compound; symmetry; system; experimental value; theory; remark; result
tetragonal AlGaBaSe4; P4/nbm, No. 125; -; -; PBEsol; -; formation energy -1.19 eV/atom
tetragonal AgMgBa; I4/mmm, No. 139; -; -; PBEsol; -; volume 30.2 Å³/atom
tetragonal HgBeGeSe4; I-4, No. 82; -; -; HSE06; without LO-TO splitting; highest zone-center phonon 491 cm-1
tetragonal AuCo2Hf; P4/mmm, No. 123; -; -; LDA; -; "density of states within about 0.4 eV of the Fermi level 0.848 states/eV per atom; spin polarisation near the Fermi level -47.81 %; largest spin moment on one atom 0.486 μB"
tetragonal NaKO; P4/nmm, No. 129; -; -; PBEsol; -; static dielectric constant 14.9
tetragonal MnRb2Cl4; I4/mmm, No. 139; -; -; HSE06; -; formation energy -1.92 eV/atom
Ni2Ge; P63/mmc; -; Ni2Ge (Pnma): formation enthalpy = -110.1 kJ/mol, or -0.3804 eV/atom; r2SCAN; -; formation energy -0.23 eV/atom
In5P2As3; Cm; at 6 GPa; -; PET-OMAD-S (machine-learned potential); -; lowest optical phonon at the zone centre (negative if imaginary) 38.33 cm⁻¹
monoclinic ordered CaS0.8Se0.2; C2/m, No. 12; -; -; PET-OMat-S (machine-learned potential); -; formation energy -2.13 eV/atom
tetragonal CdBeSi2P4; I-4, No. 82; -; -; PBEsol; -; bulk modulus 89 GPa
monoclinic Be4Si3CN8; C2, No. 5; -; -; B3LYP; -; calculated smallest direct gap 5.490 eV
cubic ordered Cd0.75Hg0.25O; Pm-3m, No. 221; -; -; PBEsol; -; volume 13.2 Å³/atom
tetragonal ordered Sr0.5Ca0.5O; P4/mmm, No. 123; -; -; MS-B86bl; -; volume 16.2 Å³/atom
HgZn2CdSSe3; Cm; -1.5% biaxial strain in the (001) plane; -; HSE06; -; calculated band gap 1.29 eV
WC-type MoP; -; -; -; LDA; -; density of states within about 0.4 eV of the Fermi level 0.395 states/eV per atom
tetragonal InNaI4; I-4, No. 82; -; -; LDA; doubtful: it relaxed to a cell whose proportions differ from the given one's by over 8%; hole mass (harmonic mean over directions) 0.835 m_e
8H-SiC; P63mc; at 6 GPa; SiC (3C, F-43m) at ambient pressure: smallest direct gap = 6.0 eV (298 K); HISS; -; calculated smallest direct gap 4.466 eV
tetragonal BiMn2; P4/nmm, No. 129; -; -; AM05; not the ground state; volume 17.0 Å³/atom
monoclinic Ca2O2Cl3; C2/m, No. 12; under uniaxial strain of -2% in the [100] direction; -; HSE06; -; density of states within about 0.2 eV of the Fermi level 0.305 states/eV per atom
orthorhombic Zn4SnTe5; Imm2, No. 44; -; -; PBEsol; -; volume 30.5 Å³/atom
monoclinic ordered MgSe0.75Te0.25; Cm, No. 8; under uniaxial strain of +0.5% in the [010] direction; -; LDA; -; volume 27.6 Å³/atom
Cr3Ge; Pm-3m; -; -; LDA; -; volume 11.4 Å³/atom
trigonal Al3GaN3As; P3m1, No. 156; (0001)-plane biaxial strain: -1.6%; -; HSE06; -; volume 12.8 Å³/atom
H4SnNI3; R3; on the lattice of H4SnNBr3; -; GAM; without LO-TO splitting; highest zone-center phonon 3461 cm-1
trigonal InSc2N3; P-3m1, No. 164; ε = +1% along [0001], all other strain components zero; -; DD-PBE0; -; calculated band gap 1.69 eV
tetragonal In2Ni4Ir2BC; I4/mmm, No. 139; -; -; optB86b-vdW; -; calculated band gap 0.00 eV
Al2Se3; Cc; +2% biaxial strain in the (001) plane, other dimensions held; -; HLE16; -; "mean electronic relative permittivity 4.622; long-wavelength refractive index (mean over directions) 2.150"
rhombohedral InZnIrBa; R3m, No. 160; -; -; PBEsol; -; elastic Debye temperature 171.8 K
AgNO3; R-3c; -; AgNO3 (Pbca): volume = 12.97 Å³/atom (diffraction); HSEsol; -; volume 13.0 Å³/atom
Hf3TiN3; R3m; -; -; HSEsol; -; calculated band gap 0.00 eV
rhombohedral Ba4As2HBr; R-3m, No. 166; (0001)-plane biaxial strain: +1.5%; -; r2SCAN; -; static dielectric constant 18.9
Co4Hf3Ga; Im-3m; -; -; MACE-MPA-0 (machine-learned potential); -; "transverse speed of sound in a polycrystal 2.242 km/s; elastic Debye temperature 305.6 K"